Calculated properties

formula; symmetry; system; method; remark; result; lab value
GaN; P-6m2; -; DFT (LDA); doubtful: it includes the strain energy of another functional's geometry; energy relative to the P63mc structure 665.9 meV/atom; -
Ti2NiS2Se2; Cm; -3% uniaxial strain along [100]; PET-OMat-S (machine-learned potential); -; volume 17.1 Å³ per atom; -
C3Si; P-4m2; -; SevenNet-0 (machine-learned potential); doubtful: it relaxed to a cell whose proportions differ from the given one's by over 8%; bulk modulus 295 GPa; -
Pb2SeTe; R-3m; -; DFT-r2SCAN; -; volume 32.1 Å³ per atom; -
B2 NiSi; Pm-3m; -; MACE-MPA-0 (machine-learned potential); -; energy of formation -0.28 eV per atom; NiSi (Pnma): formation enthalpy = -86.1 kJ/mol (298 K)
Si3GeSn2; Cm; -1.5% uniaxial strain along [001]; DFT-PBEsol; -; volume 24.6 Å³ per atom; -
SnFe2Mn; P4/mmm; on the lattice of MnFe2Al; DFT (LDA); -; net moment 0.20 μB per atom; unstrained SnFe2Mn (P63/mmc): saturation moment per atom = 1.468 μB (polycrystal, 10 K)
Al2YSi2; P-3m1; -; SCAN; -; volume 19.9 Å³ per atom; volume = 20.06 Å³/atom (diffraction)
β-WP2; -; -1% uniaxial strain along [010]; DFT-PBE; -; "longest distance from P to its first shell of neighbours 2.165 Å; mean transverse strain 0.243 %"; -
BiAgO2; R-3m; -; MACE-MPA-0 (machine-learned potential); -; volume 18.9 Å³ per atom; -
Ca3WO6; R-3; -; rSCAN; -; computed smallest direct gap 3.756 eV; -
NiFe; P4/mmm; on the lattice of FePt; PW91; -; computed band gap 0.00 eV; -
hcp Al; P6_3/mmc; -; DFT-PBEsol; -; lowest optical phonon at the zone centre (negative if imaginary) 147.3 cm⁻¹; -
InAg; P-6m2; +4.5% biaxial strain in the (0001) plane; DFT-PBE; -; "density of states within about 0.2 eV of the Fermi level 0.320 states/eV per atom; mean Fermi velocity 11.24 10⁵ m/s; mean in-plane stress, positive in tension 2.280 GPa"; -
Gd3BWO9; P63; -; PBE+U; -; largest spin moment on one atom 6.840 μB; ordered moment = 7 μB (for Gd, 0.4 K, SQUID magnetometry)
NaBiS2; I41/amd; -; PBE+D3; -; volume 23.7 Å³ per atom; -